First-principles data

NbFeSb half-Heusler
functional: DD-r²SCANH with spin-orbit coupling
calculated energy gap: 0.97 eV
experiment: band gap = 0.51 eV (at an unstated temperature, from high-temperature transport measurements)